Computed values

With DFT-r2SCAN, we obtain for Pd8SnSb2 [C2/m] a formation energy of -0.45 eV atom⁻¹. With DFT-HSE06, we obtain for a neutral vacancy on the S sublattice (VS) (site 1 of 3) in ordered PdSe₀.₅S₁.₅ [P2₁] (24 atoms/cell) a calculated max. energy gap near E_F of 0.817 eV and a calculated HOMO-LUMO energy gap ΔE_HL of 0.817 eV. Calculations on Ti₂GeN [R-3m] with PET-OMat-S (machine-learned potential) yield an elastic modulus C44 of 27.55 GPa, a Hill-averaged Poisson ratio of 0.375, a longitudinal acoustic velocity (polycrystalline average) of 5.920 km s⁻¹, a v_t (polycrystal) of 2.645 km s⁻¹ and a Debye temperature (elastic) of 376.4 K. Calculations on ZrCoZnIn [F-43m] with HSEsol yield a density of electronic states g(E) within roughly 0.4 eV on either side of the Fermi level of 0.270 states/eV per atom. Calculations on Hf4Fe4Ir2Rh2Al3In [Fmm2] with DFT-HSE06 yield a formation energy of -0.60 eV atom⁻¹. With DFT-HSE06, we obtain for CoAl₃ [P4₂/mnm] a density of electronic states g(E) within roughly 0.4 eV on either side of the Fermi level of 0.199 states/eV per atom. Calculations on Ni₂InBi₃ [P4₂/mcm] with PET-OMat-S (machine-learned potential) yield a formation energy of 0.01 eV atom⁻¹. With DFT-r2SCAN, we obtain for an In dopant on a Mg site (InMg) in MgZnGaAl₂ [I4mm] (1 out of 5) a density of electronic states g(E) within roughly 0.4 eV on either side of the Fermi level of 0.208 states/eV per atom. Calculations on a Fe dopant on a Mo site (FeMo) in D019 MoIr₃ (1 out of 6) with DFT-PBEsol yield a ΔE_sub of 1.05 eV. Calculations on a Ta dopant on a Ti site (Ta_{Ti}) in TiV₅Pd₂ [P-4m2] (1 out of 4) with DFT-PBEsol yield a ΔE_sub of 0.51 eV. Calculations on BeCdSSe [P3m1] with MS-PBEl yield a calculated max. energy gap near E_F of 1.496 eV and a calculated HOMO-LUMO energy gap ΔE_HL of 1.496 eV. Calculations on a neutral Cd vacancy (site 2 of 2) in Mg3Cd2HgS6 [Cm] (36-atom cell, from the pure elements) with MACE-MPA-0 (machine-learned potential) yield a ΔE_f of 3.04 eV. Calculations on a neutral In-on-Au antisite (next to 1 Au, 1 In and 6 Sn) in Au2InSn3 [P-6m2] (36-atom cell) with WC yield a density of electronic states g(E) within roughly 0.4 eV on either side of the Fermi level of 0.425 states/eV per atom. With DFT-PBEsol, we obtain for the (10-10) facet of Sr₂Ni₃ [P-3m1] (film thickness 10.5 Å) (remark: doubtful: the cells may be in different spin or electronic states, so their differences needn't come from the stated change) an E_vac − E_F of 2.95 eV. Calculations on the (100) surface of YSc2N3 [Cmcm] (11.4 Å film) with r²SCAN+D3(BJ) yield a surface energy γ of 1.89 J/m^2. With vdW-DF3-opt2, we obtain for a two-dimensional crystal of Ge₂ZrF₈ [C2/m] (1 layer thick) a CBM depth below vacuum of 2.58 eV. With DFT-r2SCAN, we obtain for HfTi₂VSi₈ [P1] a density of electronic states g(E) within roughly 0.4 eV on either side of the Fermi level of 0.362 states/eV per atom. Calculations on Mo₃RuCo₂Si₃ [P3m1] with DFT-HSE06 (remark: doubtful: it includes the strain energy of another functional's geometry) yield a formation energy of 0.06 eV atom⁻¹. Calculations on the (010) surface of YNiZn3 [P21/m] (8.0 Å film) with PBEsol+DMFT yield a largest paramagnetic-state d-shell local moment at long times of 0.044 μ_B, a largest instantaneous d-shell moment m_inst of 0.914 μ_B and a quasiparticle mass enhancement of 1.073. Calculations on the (100) facet of TaPd₈ [I4/mmm] (film thickness 16.5 Å) with DFT-r2SCAN yield a density of electronic states g(E) within roughly 0.2 eV on either side of the Fermi level of 0.798 states/eV per atom. Calculations on a Mg dopant on a Li site (MgLi) in Li₂TlAsS₄ [I-42m] (1 out of 8) with TASK yield a calculated max. energy gap near E_F of 1.847 eV and a calculated HOMO-LUMO energy gap ΔE_HL of 0.000 eV. With WC, we obtain for Fe₃Al₂Si₃ [P-1] a calculated max. energy gap near E_F of 0.236 eV and a calculated HOMO-LUMO energy gap ΔE_HL of 0.236 eV. As measured, it has a band gap of 0.18 eV (polycrystal, Arrhenius plot of resistivity). Calculations on a Li dopant on a Zn site (LiZn) (site 2 of 3) in Sr₂Au₃Zn₄Al [C222] (1 out of 12) with DFT-r2SCAN yield a density of electronic states g(E) within roughly 0.4 eV on either side of the Fermi level of 0.409 states/eV per atom. Calculations on a (110) film of Sn3AsTe2 (about 12 Å thick (on the ordered crystal's own axes)) with DFT-PBEsol yield an E_vac − E_F of 4.42 eV. With DFT-r2SCAN, we obtain for a Li dopant on an Al site (LiAl) in beta1-Cu₃Al (1 out of 8) a density of electronic states g(E) within roughly 0.4 eV on either side of the Fermi level of 0.260 states/eV per atom. With r²SCAN+SOC, we obtain for Mg₃Ag₂Ga₉ [Immm] (remark: doubtful: it includes the strain energy of another functional's geometry) a formation energy of -0.06 eV atom⁻¹. With DFT-HSE06, we obtain for the (010) facet of Ca₂ZrO₄ [Pbam] (film thickness 14.7 Å) a calculated minimum direct band gap of 4.674 eV. Calculations on the (100) facet of ordered Cs₀.₂Rb₀.₈F [C2/m] (film thickness 11.6 Å) with DFT-HSE06 yield a CBM depth below vacuum of 1.05 eV. With DFT-HSE06, we obtain for a neutral vacancy on the W sublattice (VW) in InWO₄F [C2/m] (42-atom cell, μ_i = μ_i(pure element)) a ΔE_f of 18.29 eV. With DFT-HSE06, we obtain for a Pt dopant on a Ni site (PtNi) in beta1-Ni₃Si (1 out of 24) a density of electronic states g(E) within roughly 0.4 eV on either side of the Fermi level of 0.375 states/eV per atom. With MACE-MPA-0 (machine-learned potential), we obtain for a Pb dopant on a Ga site (PbGa) in Hf₄FeGa [P4/mcc] (1 out of 4) a ΔE_sub of 1.18 eV. With DFT-HSE06, we obtain for the (100) facet of MgZn₂Se₂Te [Imm2] (film thickness 4.1 Å) a ⟨d_NN⟩ of 2.444 angstrom, a slab thickness d between the centres of the outermost atoms of 2.852 angstrom and a minimum atomic pair distance r_min of 2.381 angstrom.